## Li13I17 [Fmm2, #42]
r2SCAN+D4 results
net moment: 0.00 μB/atom

## ordered Sn0.375Ge0.5Si0.125 [Pmn2_1, #31]
r2SCAN+rVV10 results
shear modulus: 42 GPa
Young's modulus: 103 GPa

## ZrV(BO3)2 [R-3, #148]
HSE06 results
calculated band gap: 2.54 eV

## Mg2AsI5Br2 [P-1, #2]
HSE06 results
volume: 38.7 Å³/atom

## ordered BiOI0.5Cl0.5 [P4mm, #99]
DD-r2SCANH with spin-orbit coupling results
calculated band gap: 2.29 eV
measured: BiOI0.5Cl0.5 (alloy, P4/nmm): band gap 1.86 eV (optical absorption edge)

## Rh2B [P6_3/mmc, #194]
r2SCAN results
bulk modulus: 257 GPa

## BeSeO4 [I-4, #82]
r2SCAN+rVV10 results
density: 3.38 g/cm³
energy above competing phases: -57 meV/atom
cohesive energy: 4.46 eV/atom

## cubic GeTe, (100) slab
r2SCAN results
surface energy: 0.20 J/m2

## MgPtO3 [R-3, #148]
DD-RSH-CAM with spin-orbit coupling results
calculated excess of the least direct gap over the band gap by DD-RSH-CAM: 0.10 eV

## LiBaIrF6 [P-31c]
r2SCAN results
net moment: 0.00 μB/atom

## ordered Bi2Zr0.75Ti1.25O7 [P1, #1]
r2SCANh results
volume: 13.6 Å³/atom

## LiGaTiGeO6 [P1, #1]
r2SCAN results
net moment: 0.00 μB/atom

## MnCoAs [F-43m, #216]
r2SCAN results
shear modulus: 66 GPa
Young's modulus: 167 GPa

## NaGaAs4 [Pnma], gap: G0W0, wavelength: 589, thickness: 30
r2SCAN+rVV10 with independent particles and G0W0's gap results
spread of the onset of absorption between polarisations: 0.53 eV
absorption coefficient at 589 nm: 5.65 per μm
limiting solar efficiency of a film 30 nm thick: 8.4 %
electronic permittivity by independent particles: 10.57

## Pt4SeS3 [P-42m], gap: G0W0, wavelength: 193, period: 100, width: 30, height: 150
r2SCAN with the gap of G₀W₀@r2SCAN, with independent particles results
film's refractive index n at 193 nm: 2.37
film's extinction coefficient k at 193 nm: 1.49

## TaB [I4_1/amd, #141], (114) slab
r2SCAN results
surface energy: 3.47 J/m2